{"formula": "Sr4InGa5Si2", "sg": "Imm2", "xc": "r²SCAN", "mass density [g/cm³]": 4.679, "average distance from each atom to its closest neighbor [angstrom]": 2.754, "unit cell dimension a [angstrom]": 4.305, "length of lattice vector b [angstrom]": 19.15, "cell parameter along the c axis [angstrom]": 7.490, "mean bond length between the Sr site and its 12 nearest neighbours [angstrom]": 3.457}
{"formula": "Sn2O3", "sg": "R-3", "xc": "GGA-PBEsol", "mass density [g/cm³]": 5.533, "average distance from each atom to its closest neighbor [angstrom]": 2.090, "unit cell dimension a [angstrom]": 5.354, "cell parameter along the c axis [angstrom]": 20.71, "average distance d_avg from Sn to the 3 nearest atoms [angstrom]": 2.114}
{"formula": "Hf2Bi", "sg": "I4/mmm", "xc": "r²SCAN", "mass density [g/cm³]": 13.28, "average distance from each atom to its closest neighbor [angstrom]": 3.009, "unit cell dimension a [angstrom]": 4.318, "cell parameter along the c axis [angstrom]": 15.19, "mean radius of the first coordination shell around the hafnium site [angstrom]": 3.119}
{"formula": "BaCdF4", "sg": "Cmcm", "xc": "r²SCAN", "mass density [g/cm³]": 4.990, "average distance from each atom to its closest neighbor [angstrom]": 2.279, "unit cell dimension a [angstrom]": 4.423, "length of lattice vector b [angstrom]": 16.47, "cell parameter along the c axis [angstrom]": 5.953, "mean bond length between the Cd site and its 6 nearest neighbours [angstrom]": 2.212}
{"formula": "TiPtS2Te2", "sg": "P3m1", "xc": "rVV10", "mass density [g/cm³]": 6.513, "average distance from each atom to its closest neighbor [angstrom]": 2.615, "unit cell dimension a [angstrom]": 3.737, "cell parameter along the c axis [angstrom]": 11.85, "mean bond length between the Ti site and its 6 nearest neighbours [angstrom]": 2.528}
{"formula": "BeMg3O4", "sg": "I-42m", "xc": "r²SCAN", "mass density [g/cm³]": 2.907, "average distance from each atom to its closest neighbor [angstrom]": 1.797, "unit cell dimension a [angstrom]": 4.406, "cell parameter along the c axis [angstrom]": 8.588, "mean bond length between the Mg site and its 4 nearest neighbours [angstrom]": 1.967}
{"formula": "In3AlPN3", "sg": "P3m1", "xc": "r²SCAN", "mass density [g/cm³]": 5.556, "average distance from each atom to its closest neighbor [angstrom]": 2.112, "unit cell dimension a [angstrom]": 3.619, "cell parameter along the c axis [angstrom]": 11.71, "mean bond length between the N site and its 4 nearest neighbours [angstrom]": 2.163}
{"formula": "CdHg4S2Se3", "sg": "R3m", "xc": "r²SCAN", "mass density [g/cm³]": 7.216, "average distance from each atom to its closest neighbor [angstrom]": 2.608, "unit cell dimension a [angstrom]": 4.292, "cell parameter along the c axis [angstrom]": 52.61, "mean bond length between the Hg site and its 4 nearest neighbours [angstrom]": 2.637}
{"formula": "Sn5Si3", "sg": "P-43m", "xc": "r²SCAN", "mass density [g/cm³]": 4.838, "average distance from each atom to its closest neighbor [angstrom]": 2.647, "unit cell dimension a [angstrom]": 6.150, "mean bond length between the Sn site and its 4 nearest neighbours [angstrom]": 2.685}
{"formula": "Na2CdSnSe4", "sg": "I-4", "xc": "r²SCAN", "mass density [g/cm³]": 4.028, "average distance from each atom to its closest neighbor [angstrom]": 2.641, "unit cell dimension a [angstrom]": 6.751, "cell parameter along the c axis [angstrom]": 10.73, "average distance d_avg from Se to the 4 nearest atoms [angstrom]": 2.746}
{"formula": "W3Fe", "sg": "Fm-3m", "xc": "r²SCAN", "remark": "not the ground state", "mass density [g/cm³]": 16.84, "average distance from each atom to its closest neighbor [angstrom]": 2.689, "unit cell dimension a [angstrom]": 6.210, "mean bond length between the Fe site and its 8 nearest neighbours [angstrom]": 2.689}
{"formula": "MgScPtAu", "sg": "F-43m", "xc": "r²SCAN", "mass density [g/cm³]": 10.95, "average distance from each atom to its closest neighbor [angstrom]": 2.832, "unit cell dimension a [angstrom]": 6.540, "mean bond length between the Au site and its 8 nearest neighbours [angstrom]": 2.832}
{"formula": "Nb3Mo2WRu3Ni3", "sg": "P-1", "xc": "r²SCAN", "mass density [g/cm³]": 10.98, "average distance from each atom to its closest neighbor [angstrom]": 2.696, "unit cell dimension a [angstrom]": 5.405, "length of lattice vector b [angstrom]": 5.454, "cell parameter along the c axis [angstrom]": 6.673, "average distance d_avg from Mo to the 12 nearest atoms [angstrom]": 2.724}
{"formula": "AlPO4", "sg": "Cmmm", "xc": "r²SCAN", "mass density [g/cm³]": 4.216, "average distance from each atom to its closest neighbor [angstrom]": 1.717, "unit cell dimension a [angstrom]": 5.776, "length of lattice vector b [angstrom]": 6.195, "cell parameter along the c axis [angstrom]": 2.684, "mean bond length between the P site and its 6 nearest neighbours [angstrom]": 1.721, "measured": "AlPO4 (phase not stated): density 2566 kg/m³, or 2.566 g/cm³ (298 K)"}
{"formula": "Mn2Ge2STe3", "sg": "R3m", "xc": "r²SCAN", "remark": "not the ground state", "mass density [g/cm³]": 5.748, "average distance from each atom to its closest neighbor [angstrom]": 2.804, "unit cell dimension a [angstrom]": 4.086, "cell parameter along the c axis [angstrom]": 40.15, "mean radius of the first coordination shell around the manganese site [angstrom]": 2.804}
{"formula": "GaAl2NAs2", "sg": "Cm", "xc": "GGA-PBEsol", "mass density [g/cm³]": 4.257, "average distance from each atom to its closest neighbor [angstrom]": 2.182, "average distance from Al to the nearest atom [angstrom]": 2.122}
{"formula": "BaAg2As2", "sg": "I4/mmm", "xc": "r²SCAN", "mass density [g/cm³]": 7.092, "average distance from each atom to its closest neighbor [angstrom]": 2.834, "unit cell dimension a [angstrom]": 4.581, "cell parameter along the c axis [angstrom]": 11.22, "mean bond length between the As site and its 5 nearest neighbours [angstrom]": 2.713, "measured": "a = 4.603, c = 10.867 Å (single crystal, 295 K, single-crystal and powder X-ray diffraction)"}
{"formula": "Sr2CaIn3Bi6", "sg": "C2/m", "xc": "GGA-PBEsol", "mass density [g/cm³]": 8.524, "average distance from each atom to its closest neighbor [angstrom]": 3.402, "unit cell dimension a [angstrom]": 11.88, "length of lattice vector b [angstrom]": 7.045, "cell parameter along the c axis [angstrom]": 8.447, "cell angle beta (conventional cell) [degrees]": 91.86}
{"formula": "InGa2N3", "sg": "P3m1", "xc": "r²SCAN", "mass density [g/cm³]": 6.439, "average distance from each atom to its closest neighbor [angstrom]": 1.970, "unit cell dimension a [angstrom]": 3.297, "cell parameter along the c axis [angstrom]": 16.23, "mean bond length between the Ga site and its 4 nearest neighbours [angstrom]": 1.982}
{"formula": "NaICl2", "sg": "P63/mmc", "xc": "r²SCAN", "mass density [g/cm³]": 2.856, "average distance from each atom to its closest neighbor [angstrom]": 2.643, "unit cell dimension a [angstrom]": 4.361, "cell parameter along the c axis [angstrom]": 15.59, "mean bond length between the Na site and its 6 nearest neighbours [angstrom]": 2.843}
{"formula": "Mo2Ru4IrAl", "sg": "R-3m", "xc": "r²SCAN", "mass density [g/cm³]": 11.88, "average distance from each atom to its closest neighbor [angstrom]": 2.514, "unit cell dimension a [angstrom]": 4.298, "cell parameter along the c axis [angstrom]": 21.38, "mean bond length between the Ir site and its 14 nearest neighbours [angstrom]": 2.805}
{"formula": "Al2SnTe", "sg": "I-42d", "xc": "r²SCAN", "mass density [g/cm³]": 4.108, "average distance from each atom to its closest neighbor [angstrom]": 2.673, "unit cell dimension a [angstrom]": 6.223, "cell parameter along the c axis [angstrom]": 12.54, "mean bond length between the Al site and its 4 nearest neighbours [angstrom]": 2.703}
{"formula": "MgCd2S2Se", "sg": "I-4m2", "xc": "GGA-PBEsol", "mass density [g/cm³]": 4.323, "average distance from each atom to its closest neighbor [angstrom]": 2.511, "unit cell dimension a [angstrom]": 4.160, "cell parameter along the c axis [angstrom]": 17.41, "mean bond length between the Cd site and its 4 nearest neighbours [angstrom]": 2.578}
{"formula": "YNiLiSi2", "sg": "I-4m2", "xc": "r²SCAN", "mass density [g/cm³]": 4.505, "average distance from each atom to its closest neighbor [angstrom]": 2.497, "unit cell dimension a [angstrom]": 3.968, "cell parameter along the c axis [angstrom]": 9.866, "mean bond length between the Li site and its 4 nearest neighbours [angstrom]": 2.360}